First-principles data

Within SCAN, W2InSi3 (P4mm) is found to have a formation energy of 0.03 eV per atom.
As measured, unstrained BaO (NaCl type, Fm-3m) has a smallest direct gap of 3.98 eV (single crystal, 2 K, direct gap at X point). BaO (barium monoxide) (P6<sub>3</sub>mc) (keeping the PbO lattice) was studied in HSE06 hybrid DFT, where its calculated smallest direct gap equals 4.414 eV.
Within optB86b-vdW, Ta<sub>2</sub>W<sub>4</sub>Ti (R-3m) (remark: doubtful: it includes the strain energy of another functional's geometry) is found to have a formation energy of -0.05 eV per atom.
Within PBEsol+D4, Na<sub>2</sub>Li<sub>4</sub>PSb (Pmm2) (remark: doubtful: it relaxed to a cell whose proportions differ from the given one's by over 8%) is found to have a transverse speed of sound in a polycrystal of 2.238 km/s and an elastic Debye temperature of 273.9 K.
Within r2SCAN meta-GGA, NbPt<sub>2</sub>Cu (Pmmm) is found to have a formation energy of -0.54 eV per atom.
Within GGA-PBEsol, La<sub>2</sub>Rh<sub>2</sub>Sb (Immm) is found to have a volume of 22.5 Å³ per atom.
KInH2F4 (I422) was studied in r2SCAN meta-GGA (remark: without LO-TO splitting), where its highest zone-center phonon equals 1308 cm⁻¹.
Within HSE06 hybrid DFT, CdHgC<sub>4</sub>N<sub>4</sub>Se<sub>3</sub>S (P1) (remark: doubtful: it includes the strain energy of another functional's geometry) is found to have an energy of mixing from CdHgC4N4Se4 and CdHgC4N4S4 in the I-4 structure of -0.285 meV/atom.
Ba<sub>2</sub>Mg<sub>2</sub>Al (C2/m) was studied in SOGGA, where its volume equals 33.5 Å³ per atom.
Within r2SCAN meta-GGA, Cd<sub>4</sub>Cu<sub>4</sub>As<sub>3</sub>P (I4mm) is found to have a lowest optical phonon at the zone centre (negative if imaginary) of 38.44 cm⁻¹.
Within PET-OMAD-S (machine-learned potential), WTiSiGe (Pmm2) is found to have a lowest optical phonon at the zone centre (negative if imaginary) of 82.98 cm⁻¹.
Within GGA-PBEsol, BaRhAl<sub>2</sub> (R-3m) is found to have a resistivity times mean free path, ρλ (along c) of 34.24 10⁻¹⁶ Ω m², a Poisson's ratio (Hill average) of 0.282, a longitudinal speed of sound in a polycrystal of 4.457 km/s, a transverse speed of sound in a polycrystal of 2.455 km/s and an elastic Debye temperature of 283.0 K.
Ga<sub>2</sub>AlBP<sub>4</sub> (R3m) (-2.25% biaxial (11-20) strain at constant perpendicular cell length) was studied in GGA-PBEsol, where its lowest optical phonon at the zone centre (negative if imaginary) equals 64.61 cm⁻¹.
Within EAM (force field), Ta<sub>3</sub>Co<sub>2</sub>Cu (P-3m1) is found to have an elastic constant C44 of 36.02 GPa, a Poisson's ratio (Hill average) of 0.364, a longitudinal speed of sound in a polycrystal of 4.326 km/s, a transverse speed of sound in a polycrystal of 2.002 km/s and an elastic Debye temperature of 277.9 K.
Sc<sub>2</sub>AlGaN<sub>4</sub> (C2/m) ((001)-plane biaxial strain: +2.4%) was studied in DD-r²SCANH, where its calculated smallest direct gap equals 2.813 eV.
Hf<sub>4</sub>Si<sub>2</sub>AsPTe<sub>4</sub> (I-42m) was studied in vdW-DF2, where its formation energy equals -0.58 eV per atom.
TiW (P2<sub>1</sub>/m) was studied in TM, where its volume equals 16.0 Å³ per atom.
Experimentally, InAs (F-43m) has a volume of 27.79 Å³/atom (diffraction). Within GGA-PBEsol, rock-salt indium(III) arsenide (Fm-3m) is found to have a volume of 22.6 Å³ per atom.
Within HSEsol, Hf3Zr (Cmmm) is found to have a calculated band gap of 0.00 eV.
When unstrained AgGaO2 (Pna21) is measured, the volume is 13.59 Å³/atom (293 K, diffraction). Within PET-OMAD-S (machine-learned potential), α-silver gallium oxide (R-3m) (uniaxially strained by +2% along [11-20]) is found to have a volume of 12.1 Å³ per atom.
BePbS<sub>2</sub> (Pmc2<sub>1</sub>) was studied in vdW-DF3-opt1, where its lowest optical phonon at the zone centre (negative if imaginary) equals 36.73 cm⁻¹.
In experiments on CdSe (F-43m), the band gap is 1.7 eV (sphalerite, 300 K, direct). zinc-blende CdSe (F-43m) was studied in optB88-vdW, where its calculated band gap equals 0.50 eV.
Within DFT-LDA, BaPdLi<sub>2</sub> (R-3m) (keeping the BaPdAg<sub>2</sub> lattice) (remark: without LO-TO splitting) is found to have a highest zone-center phonon of 377 cm⁻¹.
Within DFT-LDA, TiPt (P2<sub>1</sub>/m) is found to have a density of states within about 0.2 eV of the Fermi level of 0.887 states/eV per atom and a mean Fermi velocity of 3.484 10⁵ m/s.
LaInSe<sub>2</sub> (P2<sub>1</sub>) was studied in PET-MAD-S 1.6 (machine-learned potential), where its formation energy equals -1.54 eV per atom.
TiIrGeSi (P4mm) was studied in SG4, where its formation energy equals -0.51 eV per atom.
Experiment gives CaCl2 (Pnnm) a volume of 28.09 Å³/atom (diffraction). CaCl2 (Fm-3m) was studied in GGA-PBEsol, where its volume equals 24.3 Å³ per atom.
Within LC-ωPBE, MgVO2 (C2/m) (+2% uniaxial strain along [100]) is found to have a calculated band gap of 8.49 eV.
Within r²SCAN+D3(BJ)-ATM, NaSbO<sub>2</sub> (sodium antimonite) (C2/c) is found to have a hole mass (harmonic mean over directions) of 0.971 m_e.
BaCa2Al (P4/mmm) (on the lattice of BaCa2Mg) was studied in HSE06 hybrid DFT, where its mean Fermi velocity equals 3.626 10⁵ m/s.
Within r2SCAN meta-GGA, HgGa<sub>2</sub>PbBr<sub>4</sub> (C2/m) is found to have an electron effective mass of 0.36 electron masses.
Within LAK, KLiSeO<sub>4</sub> (F-43m) is found to have an electron effective mass of 0.59 electron masses.